First-principles data

Calculations on tiemannite (mercury selenide) with HSE06 hybrid DFT (remark: doubtful: it includes the strain energy of another functional's geometry) yield an enthalpy of formation of -0.30 eV per atom. In experiments on HgSe (F-43m), the formation enthalpy is -46 kJ/mol (298 K, thermochemical tables).
Calculations on pyroxene-type BiGaO3 with DFT (PBEsol) yield an enthalpy of formation of -1.63 eV per atom.
With r2SCAN meta-GGA, we obtain for PtRh5Al6 [Cmmm] (remark: doubtful: it includes the strain energy of another functional's geometry) an enthalpy of formation of -1.14 eV per atom.
With PET-OMat-S (machine-learned potential), we obtain for hexagonal Hf3Zr3FeSn2 [P-62m] an enthalpy of formation of -0.35 eV per atom.
Calculations on orthorhombic CuBiSe2 [Pnma] with SevenNet-l3i5+D3(BJ) (machine-learned potential) yield an enthalpy of formation of -0.24 eV per atom. In the lab, CuBiSe2 (phase not stated) shows a formation enthalpy of -105.9 kJ/mol (298 K, EMF).
Calculations on triclinic Ag13In2 [P-1] with DFT (PBEsol) yield an enthalpy of formation of -0.03 eV per atom.
With rVV10, we obtain for monoclinic Nb2VS6 [Cm] an enthalpy of formation of -1.10 eV per atom.
With r2SCAN+D3(BJ)-ATM, we obtain for orthorhombic SrPtAuAl5 [Imm2] an enthalpy of formation of -0.69 eV per atom.
With r2SCAN meta-GGA, we obtain for tetragonal YCo2Ga2 [P4/nmm] (remark: doubtful: it includes the strain energy of another functional's geometry) an enthalpy of formation of -0.32 eV per atom.
With DFT (PBEsol), we obtain for hexagonal HfRhAs [P-62m] an enthalpy of formation of -0.97 eV per atom.
Calculations on cubic RuCoGa2 [Fm-3m] with SevenNet-l3i5 (machine-learned potential) yield an enthalpy of formation of -0.31 eV per atom.
With r2SCAN meta-GGA, we obtain for triclinic Hg2ZnCd3S2Se4 [P1] an enthalpy of formation of -0.61 eV per atom.
Calculations on CuTa2O6 [P-1] with DFT (PBEsol) yield an enthalpy of formation of -2.32 eV per atom.
With HSE06 hybrid DFT, we obtain for monoclinic HgSb2SeSCl2 [Cm] (remark: doubtful: it relaxed to a cell whose proportions differ from the given one's by over 8%) an enthalpy of formation of -0.44 eV per atom.
Calculations on hexagonal Cu12AlSn3 [P-6m2] with r2SCAN meta-GGA yield an enthalpy of formation of -0.01 eV per atom.
With r2SCAN+D4, we obtain for hexagonal In3BN4 [P6_3mc] an enthalpy of formation of -0.21 eV per atom.
Calculations on cubic NaAg3ZrS4 [P-43m] with r2SCAN+rVV10 yield an enthalpy of formation of -0.90 eV per atom.
Calculations on trigonal K2PbSnAs2 [P3m1] with r2SCAN+rVV10+SOC (remark: doubtful: it includes the strain energy of another functional's geometry) yield an enthalpy of formation of -0.46 eV per atom.
With BEEF-vdW, we obtain for tetragonal Mg3AuZn2 [P4/mmm] an enthalpy of formation of -0.25 eV per atom.
Calculations on hexagonal YPd2Sn [P6_3/mmc] with PET-MAD-S 1.6 (machine-learned potential) yield an enthalpy of formation of -0.94 eV per atom.
Calculations on orthorhombic Ta2WVS8 [Pmm2] with HSE06+D3(BJ) (remark: doubtful: it includes the strain energy of another functional's geometry) yield an enthalpy of formation of -1.17 eV per atom.
Calculations on eulytine (bismuth orthosilicate) with DFT-LDA (remark: doubtful: it includes the strain energy of another functional's geometry) yield an enthalpy of formation of -2.35 eV per atom.
Calculations on hexagonal TbH3O3 [P63/m] with DFT (PBEsol) yield an enthalpy of formation of -1.98 eV per atom.
Calculations on tetragonal TaVFe [P4/nbm] with r2SCAN+rVV10 yield an enthalpy of formation of 0.14 eV per atom.
Calculations on a free-standing 2D crystal of trigonal PtPdTe3S [P3m1] (layer number N = 1) with rVV10 yield an enthalpy of formation of -0.17 eV per atom.
With HSE06 hybrid DFT, we obtain for orthorhombic CdSiN2 [Pna2_1] an enthalpy of formation of -0.62 eV per atom.
With DFT-LDA, we obtain for orthorhombic Mg4Sn3 [Immm] (remark: doubtful: it includes the strain energy of another functional's geometry) an enthalpy of formation of -0.15 eV per atom.
With PET-OMat-S (machine-learned potential), we obtain for monoclinic InAl4As3Sb2 [C2] an enthalpy of formation of -0.30 eV per atom.
Calculations on monoclinic Cs3BAs2 [C2/c] with r2SCAN meta-GGA yield an enthalpy of formation of -0.55 eV per atom.
With HSE06 hybrid DFT, we obtain for monoclinic Fe7Ni3 [C2/m] (remark: doubtful: it includes the strain energy of another functional's geometry) an enthalpy of formation of 0.02 eV per atom.
With r2SCAN meta-GGA, we obtain for Zr2ZnAl [Amm2] an enthalpy of formation of -0.40 eV per atom.
Calculations on Hf2Au2In [P42/mnm] with r2SCAN+rVV10 yield an enthalpy of formation of -0.53 eV per atom.